First-principles data

Q: What does rSCAN give for Cu2Al in Fm-3m?
A: The mean atomic volume is 14.9 Å3/atom.

Q: What does LDA give for hexagonal La1 Ni1 Sb1 in P6_3/mmc, No. 194?
A: The mean atomic volume is 22.4 Å3/atom.

Task: estimate the r2SCAN result for monoclinic Al2 In2 P3 Sb1 in Cm, No. 8.
Answer: mean atomic volume 25.0 Å3/atom

Task: estimate the r2SCAN result for tetragonal Ga4 Ge1 S2 Si1 in I-4, No. 82.
Answer: mean atomic volume 21.8 Å3/atom

Q: What does LDA give for α-PtO2 in P6_3mc, No. 186 ((0001)-plane biaxial strain: -2%)?
A: The mean atomic volume is 10.9 Å3/atom.

Task: estimate the HSEsol result for K2LiP in R3m.
Answer: mean atomic volume 28.1 Å3/atom

Task: estimate the LDA result for rhombohedral Co1 Nb2 Ni3 in R-3m, No. 166.
Answer: mean atomic volume 12.1 Å3/atom

Task: estimate the BEEF-vdW result for triclinic As1 F1 S5 in P1, No. 1 (remark: doubtful: it relaxed to a cell whose proportions differ from the given one's by over 8%).
Answer: mean atomic volume 26.9 Å3/atom

Task: estimate the OFR2 result for theta-Al2Cu.
Answer: mean atomic volume 14.3 Å3/atom
Experimentally, Al2Cu (I4/mcm) has a volume of 14.96 Å³/atom (diffraction).

Task: estimate the PBEsol result for Ba4MgSe5 in R-3m.
Answer: mean atomic volume 31.8 Å3/atom

Q: What does PET-OMAD-S (machine-learned potential) give for BeTe in F-43m?
A: The mean atomic volume is 22.1 Å3/atom.

Q: What does WC give for monoclinic Cd1 Cu2 Se3 Si1 Te1 in Cm, No. 8?
A: The mean atomic volume is 23.8 Å3/atom.